formula & space group & case & method & remark & result & observed \\
\hline
Br4KLi3 & No. 221 & - & PBE & - & hole mass (harmonic mean over directions) 1.030 m_e; shear modulus (Hill average) 11.62 GPa; Young's modulus (Hill average) 29.22 GPa; highest zone-centre vibration of the computed cell 221.3 cm⁻¹; Poisson's ratio (Hill average) 0.257; longitudinal speed of sound in a polycrystal 3.459 km/s & - \\
HfN4Nb2W & No. 187 & - & PET-MAD-S 1.6 (machine-learned potential) & - & lowest optical phonon at the zone centre (negative if imaginary) 81.28 cm⁻¹ & - \\
alpha-elemental tin & - & (001) plane strained biaxially by -2% & PET-OMAD-S (machine-learned potential) & - & energy relative to the unstrained cell 4.995 meV/atom; mean in-plane stress, positive in tension -1.098 GPa & - \\
antifluorite dilithium telluride & No. 225 & - & PBEsol on HSE06 bands+SOC & - & electron mobility at 300 K (mean over directions) 125.6 cm²/(V s); hole mobility at 300 K (mean over directions) 49.35 cm²/(V s) & - \\
B2NP & No. 122 & (110) plane strained biaxially by +0.5% & PBEsol on HSE06 bands+SOC & - & electron mobility at 300 K (mean over directions) 673.7 cm²/(V s); electron mobility at 300 K (in the strained plane, on average) 587.5 cm²/(V s); electron mobility at 300 K (normal to the strained plane) 846.2 cm²/(V s); hole mobility at 300 K (in the strained plane, on average) 96.27 cm²/(V s); hole mobility at 300 K (normal to the strained plane) 114.5 cm²/(V s) & - \\
hcp zinc metal & No. 194 & - & WC & - & resistivity times mean free path, ρλ (in the basal plane) 10.28 10⁻¹⁶ Ω m²; resistivity times mean free path, ρλ (along c) 7.583 10⁻¹⁶ Ω m² & - \\
D022 TiAl3 & I4/mmm & - & r2SCAN & - & lowest optical phonon at the zone centre (negative if imaginary) 206.3 cm⁻¹ & - \\
L1₁-ordered CuPt & - & uniaxial strain ∥ [0001]: +4.5% & EAM (force field) & without LO-TO splitting & highest zone-center phonon 216 cm-1 & - \\
Sc2GaN3 & I4/mmm & -1.5% uniaxial strain along [001] & PBEsol & - & volume 11 Å³/atom & - \\
α-elemental boron & - & at p = 10 GPa & PET-MAD-S 1.6 (machine-learned potential) & - & volume 7 Å³/atom & B (R-3m) at ambient pressure: volume 7.32 Å³/atom (diffraction) \\
CaPbS2 & P4/mmm & - & rev-vdW-DF2 & doubtful & energy of mixing from CaS and PbS in the Fm-3m structure 34.20 meV/atom & - \\
Na2HgO2 & I4/mmm & -4.5% biaxial strain in the (001) plane, other dimensions held & PET-OMat-S (machine-learned potential) & - & energy relative to the unstrained cell 20.48 meV/atom; mean in-plane stress, positive in tension -5.158 GPa & - \\
cristobalite-type boron arsenate & No. 82 & at p = 3 GPa & PBEsol & - & shear modulus (Hill average) 41.64 GPa; Young's modulus (Hill average) 102.2 GPa; elastic constant C11 122.0 GPa; elastic constant C12 -3.38 GPa; elastic constant C13 58.26 GPa & - \\
AlAs2Sc & No. 156 & - & WC & - & calculated band gap 1.5 eV & - \\
SiSn & No. 187 & - & PBEsol & - & elastic constant C44 27.77 GPa; Poisson's ratio (Hill average) 0.248; Vickers hardness (empirical estimate) 5.627 GPa; longitudinal speed of sound in a polycrystal 4.949 km/s; transverse speed of sound in a polycrystal 2.863 km/s; elastic Debye temperature 316.1 K & - \\
LuN2Ti & No. 123 & - & PET-OMAD-S (machine-learned potential) & - & transverse speed of sound in a polycrystal 4.324 km/s; elastic Debye temperature 638.7 K & - \\
LaAgSb2 & P4/nmm & at 4 GPa & PBEsol & without LO-TO splitting & highest zone-center phonon 176 cm-1 & LaAgSb2 (P4/nmm) at ambient pressure: highest zone-centre phonon 151 cm⁻¹ (single crystal, 295 K, Raman) \\
AlNbRhRu & No. 99 & - & PBEsol & - & resistivity times mean free path, ρλ (mean over directions) 10.42 10⁻¹⁶ Ω m²; resistivity times mean free path, ρλ (in the basal plane) 9.946 10⁻¹⁶ Ω m²; resistivity times mean free path, ρλ (along c) 11.52 10⁻¹⁶ Ω m²; Poisson's ratio (Hill average) 0.321; longitudinal speed of sound in a polycrystal 6.129 km/s; transverse speed of sound in a polycrystal 3.149 km/s & - \\
AlGaSb2 & No. 115 & - & r2SCAN & - & volume 29 Å³/atom & - \\
zinc-blende BeS & F-43m & - & r2SCAN & - & volume 14 Å³/atom & - \\
zincblende zinc monoselenide & No. 216 & - & PBEsol+D3(BJ) & - & calculated band gap 1.3 eV & band gap 2.82 eV \\
defect chalcopyrite CdIn2Se4 & I-4 & - & PBEsol & - & shear modulus (Hill average) 15.47 GPa; Young's modulus (Hill average) 39.44 GPa; elastic constant C11 39.76 GPa; elastic constant C12 21.88 GPa; elastic constant C13 24.09 GPa; elastic constant C33 43.04 GPa & - \\
calcite CaCO3 & R-3c & at 5 GPa & PBE & - & calculated smallest direct gap 5.230 eV & - \\
MgAgAs-type hafnium nickel stannide & - & - & SCAN & - & formation energy -0.8 eV/atom & - \\